Simulation summary

HfNb3O8 (space group Pmmm) was studied in MACE-MPA-0 (machine-learned potential), where its bulk modulus equals 218 GPa.
Within DFT-PBEsol, rhombohedral Sb (space group R-3m) is found to have a volume of 29.9 Å³/atom. In experiments on it, the volume is 30.21 Å³/atom (299 K, diffraction).
orthorhombic NbV (space group Cmmm, #65) was studied in DFT-PBEsol, where its density of states within about 0.2 eV of the Fermi level equals 1.504 states/eV per atom and its mean Fermi velocity equals 4.193 10⁵ m/s.
Within DFT-PBE, rhombohedral Au5Sb (space group R32, #155) is found to have a volume of 19.0 Å³/atom.
Within DFT-PBE, trigonal ordered Sn0.5Si0.125Ge0.375 (space group P3m1, #156) (+3% equibiaxial strain in (0001), other strain components zero) is found to have a calculated band gap of 0.00 eV.
Within DFT-PBE, monoclinic hafnium(IV) oxide is found to have an energy of formation of -3.46 eV/atom. Measurements on HfO2 (P21/c) find a formation enthalpy of -3.9547 eV/atom (monoclinic, 298 K).
Within DFT-r2SCAN, orthorhombic ZnGeO3 (zinc metagermanate) (space group Pnma, #62) is found to have an energy relative to the R3c structure of 18.79 meV/atom.
Within DFT (LDA), rhombohedral InGaPAs (space group R3m, #160) ((0001) in-plane biaxial strain of +2.4%) is found to have a strain normal to the (0001) plane of -1.281 %.
α-elemental iron was studied in DFT-PBEsol, where its lattice constant a equals 2.786 Å, its density equals 8.581 g/cm³, its mean distance to the nearest neighbour equals 2.412 Å, its shortest distance from Fe to its first shell of neighbours equals 2.412 Å and its longest distance from Fe to its first shell of neighbours equals 2.412 Å. As measured, it has a = 2.866 Å (bcc, polycrystal, 298 K, high-purity vacuum-melted iron) and a density of 7.86 g/cm³ (pure).
monoclinic ordered GeS0.125Se0.875 (space group Pm, #6) ((001) in-plane biaxial strain of +1.5%) was studied in rev-vdW-DF2, where its lattice constant a equals 8.875 Å, its lattice constant b equals 3.924 Å, its lattice constant c equals 10.89 Å, its density equals 5.104 g/cm³, its mean distance to the nearest neighbour equals 2.564 Å and its shortest distance from Ge to its first shell of neighbours equals 2.437 Å.
monoclinic Li4Cd2SnGeS8 (space group Pm, #6) (at 2 GPa) was studied in DFT-r2SCAN, where its longest distance from Ge to its first shell of neighbours equals 2.218 Å and its change in volume equals -4.362 %.
Within vdW-DF-cx, wurtzite cadmium monosulfide (space group P6_3mc, #186) ((10-10) in-plane biaxial strain of -1%) (remark: without LO-TO splitting) is found to have a top optical phonon of 299 cm-1. Experiment gives CdS (F-43m) a highest zone-centre phonon of 246 cm⁻¹ (film, 4.1 nm, 100 K, in situ resonant Raman).
orthorhombic Pt3Pd3GeSi2 (space group Amm2, #38) (+2.4% equibiaxial strain in (001), other strain components zero) was studied in revPBE, where its density of states within about 0.2 eV of the Fermi level equals 0.208 states/eV per atom.
Within DFT-PBE, a freestanding sheet of VMoSeTe3 is found to have a net moment of 0.11 μB/atom.
Within DFT-PBE, rhombohedral Y2ScGaN4 (space group R3m, #160) (remark: doubtful: it includes the strain energy of another functional's geometry) is found to have an energy of formation of -1.25 eV/atom.
monoclinic Sb2STe2 (space group C2/m, #12) (applied [010]–[100] shear of +2.25%) was studied in PBE+D3(BJ), where its energy relative to the unstrained cell equals 1.014 meV/atom and its shear stress equals 0.488 GPa.
Within DFT-PBEsol, hexagonal HfN (hafnium(III) nitride) (space group P6_3/mmc, #194) is found to have an energy of formation of -1.93 eV/atom. In the lab, HfN (Fm-3m) shows a formation enthalpy of -371 kJ/mol.
orthorhombic GdFePt (space group Imma, #74) ((001) in-plane biaxial strain of +2.4%) was studied in PET-OMat-S (machine-learned potential), where its volume equals 18.2 Å³/atom.
monoclinic MgCd3S3Se (space group Pm, #6) was studied in PET-MAD-S 1.6 (machine-learned potential) (remark: without LO-TO splitting), where its top optical phonon equals 323 cm-1.
Within DFT (LDA), rhombohedral ZrSiGe2 (space group R3m, #160) is found to have a volume of 23.6 Å³/atom.
Mg3Ag13 (space group P4mm) was studied in EAM (force field), where its bulk modulus equals 88 GPa.
Within DFT-PBE, hexagonal Co3Pt3Cu6B5 (space group P-62m, #189) is found to have a largest spin moment on one atom of 0.000 μB.
Within DFT-PBE, rhombohedral PbTiO3 (lead(II) titanate) (space group R3m, #160) is found to have an energy of formation of -2.27 eV/atom. In experiments on PbTiO3 (macedonite, P4mm), the formation enthalpy is -1198.7 kJ/mol (298.15 K).
tetragonal ZrTaNb2N4 (space group P4/mmm, #123) was studied in SevenNet-0 (machine-learned potential) (remark: without LO-TO splitting), where its top optical phonon equals 652 cm-1.